| Crystal | Symmetry | System | measured | Method | Result |
|---|---|---|---|---|---|
| simple cubic barium bismuthate | - | under 2 GPa pressure | - | WC | calculated electronic band gap 0.0 eV |
| monoclinic Pb2BeSnTe4 | P2/m, No. 10 | - | - | SevenNet-l3i5 (machine-learned potential) | min. optical phonon freq. at Γ (imag. as negative) -220.4 cm⁻¹ |
| monoclinic ordered In0.75Al0.25P0.5Sb0.5 | Cm, No. 8 | - | - | DFT (r2SCAN) | hole effective mass m_h* harmonically averaged over directions 0.125 m₀ |
| cubic MnCo7 | Fm-3m, No. 225 | - | - | PBEsol+DMFT | largest local d moment surviving at long times in the paramagnet 2.193 Bohr magnetons; largest unscreened (instantaneous) d-shell local moment 2.819 Bohr magnetons |
| trigonal W5MoN6 | P3m1, No. 156 | - | - | r²SCAN+SOC | calculated electronic band gap 0.0 eV |
| orthorhombic Mg2RuPdZn | Imm2, No. 44 | - | - | DFT (r2SCAN) | calculated density 6.376 g/cm³; mean nearest-neighbor separation 2.580 Å; lattice constant a 3.695 Å; cell parameter along the b axis 7.631 Å; unit cell dimension c 5.938 Å; mean distance between the magnesium site and the 15 closest atoms 3.104 Å |
| rhombohedral Zr4VB3N2 | R-3m, No. 166 | - | - | DFT-PBEsol | calculated density 6.431 g/cm³; mean nearest-neighbor separation 2.275 Å; lattice constant a 3.258 Å; unit cell dimension c 40.14 Å; mean distance between the boron site and the 6 closest atoms 2.315 Å |
| monoclinic RuPd2NiSi4 | Pm, No. 6 | - | - | AM05 | DOS within ~0.2 eV of E_F 0.244 states/eV per atom |
| MoS2 | Pa-3 | at 2 GPa | MoS2 (hexagonal, P63/mmc) at ambient pressure: density = 4900 kg/m³, or 4.9 g/cm³ (natural molybdenite) | r²SCAN+rVV10 | calculated density 5.088 g/cm³; mean nearest-neighbor separation 2.454 Å; smallest separation between any molybdenum atom and another atom 2.454 Å |
| monoclinic Ni4IrCu2 | C2/m, No. 12 | - | - | DFT-PBEsol | Debye temperature from elastic constants 426.2 K |
| trigonal HfMo3Se2Te6 | P3m1, No. 156 | -2.4% [0001] uniaxial strain | - | r²SCAN+rVV10 | lattice constant a 3.579 Å; unit cell dimension c 27.13 Å; calculated density 7.670 g/cm³; mean nearest-neighbor separation 2.697 Å; minimum first-shell distance around Te 2.724 Å; longest Te–X distance (X = first-shell neighbor) 2.861 Å |
| orthorhombic YAuOS | Cmme, No. 67 | (001) biaxial strain, ε = +2% | - | B3LYP | calculated smallest direct gap 1.764 eV |
| trigonal Ga6TeSe2S3 | P3m1, No. 156 | +1.5% [1-100] uniaxial strain | - | BEEF-vdW | calculated electronic band gap 0.0 eV |
| monoclinic WCr10 | C2/m, No. 12 | - | - | DFT-PBEsol | volume per atom 12 Å3/atom |
| In3AlP4 | Cm | - | - | DFT-PBEsol | m_e* 0.10 m₀ |
| C20H8Cl4N2 | P21/c | - | volume = 11.88 Å³/atom (150 K, diffraction) | CHGNet 0.3.0+D3(BJ) (machine-learned potential) | volume per atom 12 Å3/atom |